DFT results

We ran PET-OMat-S (machine-learned potential) on trigonal CdHg<sub>5</sub>S<sub>6</sub> (#157) and found that its B<sub>0</sub> is 51 GPa. When cubic Ce<sub>3</sub>ZrO<sub>8</sub> (#221) is calculated with RPBE (remark: doubtful: it includes the strain energy of another functional's geometry), the ΔE<sub>f</sub> is -3.20 eV/atom. We ran RPBE on tetragonal MgCdO<sub>2</sub> (#115) and found that its volume per atom is 14.9 A^3/atom. We ran DFT-PBE on MnP-type nickel monosilicide (#62) and found that its volume per atom is 12.3 A^3/atom. In the lab, it shows a volume of 12.09 Å³/atom (diffraction).